Within r2SCAN, HgCd2SSe2 (No. 156) is found to have a heat of formation of -0.60 eV/atom.
Within PET-OMat-S (machine-learned potential), NiRuW2 (No. 25) (uniaxially strained by +1% along [001]) is found to have a lowest zone-centre optic mode frequency (negative when imaginary) of 56.14 cm-1.
Within r2SCAN, half-Heusler PtTiGe (No. 216) is found to have a lattice parameter along the a axis of 5.947 Å, a mass per unit volume of 9.965 g/cm³, an average nearest-neighbor distance of 2.575 Å and a Pt–neighbour distance averaged over the 8 closest atoms of 2.575 Å. When it is measured, a = 5.935 Å (powder, diffraction).
Within PBEsol, Zr3C (No. 71) is found to have a lowest zone-centre optic mode frequency (negative when imaginary) of 142.9 cm-1.
Within PET-OMAD-S (machine-learned potential), α-B (R-3m) (+0.75% uniaxial strain along [11-20]) is found to have an energy relative to the unstrained structure of 0.539 meV per atom and a longitudinal stress in uniaxial tension (+) or compression (−) of 3.237 GPa.
Within r2SCAN, CsCl-type RuTi is found to have a mass per unit volume of 8.542 g/cm³, an average nearest-neighbor distance of 2.659 Å, a lattice parameter along the a axis of 3.071 Å and a ⟨d⟩ from the Ti site to its 8 NNs of 2.659 Å. Experiment gives it a = 3.067 Å (B2).
Within optB86b-vdW, GaIn2As2Sb (No. 156) is found to have a near-Fermi-level density of states (DOS, window half-width ≈ 0.2 eV) of 0.071 states/eV per atom.
VNbP2 (Pmc21) was studied in r2SCAN+SOC, where its near-Fermi-level density of states (DOS, window half-width ≈ 0.2 eV) equals 0.484 states/eV per atom.